Computed values

At the HSE06 hybrid DFT level, half-Heusler TiIrSb (No. 216) shows a calculated lowest direct bandgap of 2.54 eV and a calculated band gap with SOC of 1.59 eV. When TiIrSb (F-43m) is measured, the smallest direct gap is 2.4 eV (powder, diffuse reflectance) and the optical gap is 2.4 eV (diffuse reflectance).
According to r2SCAN meta-GGA, Ti<sub>5</sub>C<sub>4</sub>Bi (No. 194) has a mean atomic volume of 12.3 Å³/atom.
At the HSE06 hybrid DFT level, CsMg4Sb2O6F7 (P312) shows a calculated lowest direct bandgap of 5.16 eV.
At the r²SCAN+D4 level, Hg3Bi2Sb2 (R3m) shows a compression modulus of 29 GPa.